Crystal, Space group, System, experiment, Method, Remark, Result
triclinic BiNbO4, -, "Sn substitutional on Bi, site multiplicity 2, Wyckoff letter i, coordinates 0.22, 0.17, 0.13", -, r2SCAN with HSE06 band edges, -, classical barrier ΔE_b for non-radiative hole capture in the -1 charge state 0.32 eV
tetragonal NbP(001)/tetragonal Ta4N5(001), -, -, -, r2SCAN+rVV10, the work of separation and contact potential missed their lab checks, ideal work of separation (W_sep) 1.72 J/m2; contact potential difference 1.76 eV
Ga2Si2O7, #14, Ga-on-Si antisite defect, -, hybrid DFT (HSE06), further charges may be stable, transition level ε(+1/0) measured from the VBM 0.54 eV; transition level ε(+1/0) measured down from the CBM 5.29 eV
trigonal La2O3(0001)/cubic Bi4Si3O12(110), -, -, -, r2SCAN+rVV10 with HSE06 band edges, this method missed its lab check, CBO (La2O3 relative to Bi4Si3O12) 0.87 eV
Cr3MnB4, Pmm2, -, -, r2SCAN + spin-orbit coupling, -, magnetocrystalline anisotropy constant 0.11 MJ/m³; magnetic anisotropy ΔE 0.024 meV per magnetic atom
Zr4MnIr3, #139, -, -, DFT (r2SCAN), -, Curie transition temperature 389 K; T_MF 533 K; Weiss constant θ 533 K; spin-wave stiffness 403 meV Å²; magnetic exchange stiffness (A_ex) 3.5 pJ/m
MnNi5Rh4, C2/m, -, -, r2SCAN + spin-orbit coupling, -, orbital moment of Mn with magnetisation in the [0.17 0 1] direction 0.019 Bohr magnetons; Mn orbital moment for magnetization along the b axis 0.021 Bohr magnetons
LaCoCuGa2, P4/nmm, -, -, r2SCAN + spin-orbit coupling, -, magnetocrystalline anisotropy constant -0.19 MJ/m³; magnetic anisotropy ΔE -0.10 meV per magnetic atom
LaAs2P3, #11, hole carriers, -, r2SCAN + spin-orbit coupling, "The undoped crystal's own electrons and holes change the coefficient by 10 μV/K or more up to 10²⁰ per cm³ at 300 K, up to 10²⁰ at 600 K and up to 10²⁰ at 900 K, and the second set's often at heavier doping and lower temperature too. Those values, of which some even have their sign reversed, hang on the overlap, and on giving electrons and holes the same relaxation time. r2SCAN can close a real gap. HSE06 gives these bands a gap of 0.09 eV", "S (600 K, doping 1e+18 cm⁻³) -1 μV/K"
Na2Mg(SeO4)2·2H2O, #2, for T = 300 K, -, DFT (r2SCAN), -, median free path of the heat carriers 8.8 nm
cubic Bi4Si3O12(110)/trigonal Hf2N2S(01-11), -, -, -, r2SCAN+rVV10 with HSE06 band edges, this method missed its lab check, CBO (Bi4Si3O12 relative to Hf2N2S) 0.96 eV
Ni2IrPt, R-3m, 193Ir Mössbauer spectrum, -, DFT (r2SCAN), -, QS(Ir) 1.12 mm/s; principal component of the electric field gradient at the iridium site 7.27 ×10²¹ V/m²; (V_xx − V_yy)/V_zz at the Ir site 0.00
AuSe2Br6, #2, -, -, r2SCAN+rVV10 shifted to the HSE06 gap, -, α at 589 nm (direct transitions only) 6.2 per μm
SbSBr, Pnma, -, volume 26.18 Å³/atom (diffraction), revTPSS, -, cell volume per atom 27.7 Å³ per atom
Magnéli phase V3O5, #13, -, -, r2SCAN+U, -, total magnetic moment per atom 0.62 μB per atom
PtGeSe4, #12, -, -, r2SCAN+rVV10 and r2SCAN, -, hole polaron effective mass 0.49 mₑ
Ti3Sn7O20, #65, "Nb substitutional on Ti, Wyckoff position 4l (0, 0.5, 0.3)", -, r2SCAN with HSE06 band edges, further charges may be stable, classical barrier ΔE_b for non-radiative hole capture in the 0 charge state 1.86 eV
MnIrSb6, #12, -, -, r2SCAN+rVV10, -, principal component of the electric field gradient at the manganese site -0.62 ×10²¹ V/m²; principal component of the electric field gradient at the iridium site -2.72 ×10²¹ V/m²; (V_xx − V_yy)/V_zz at the Ir site 0.77
Bi14Mo5O36, #5, "Sn substitutional on Bi, 4c site (0.24, 0.0, 0.81), most favorable growth conditions for this defect", -, r2SCAN with HSE06 band edges, -, formation energy ΔE_f with the Fermi level at the center of the bandgap 1.10 eV
Ga3AlO6, R-3, holes, -, HSE06 + spin-orbit coupling, -, (PF/τ)_max (600 K) 44 ×10¹⁰ W/(m K² s); (PF/τ)_max (900 K) 50 ×10¹⁰ W/(m K² s)
Li3CaMnN3, #148, -, -, r2SCAN + spin-orbit coupling, -, magnetocrystalline anisotropy constant 0.028 MJ/m³; magnetic anisotropy ΔE 0.015 meV per magnetic atom
AlSnP14, #62, -, -, DFT (r2SCAN), -, formation energy relative to the convex hull 68 meV/atom
Pd12PtCu3, #123, -, -, r2SCAN + spin-orbit coupling, -, magnetocrystalline anisotropy constant -0.46 MJ/m³; magnetic anisotropy ΔE -0.082 meV per magnetic atom
cubic InSb(111)A/cubic ZrO2(111), -, -, -, r2SCAN+rVV10, -, interfacial dipole energy 0.69 eV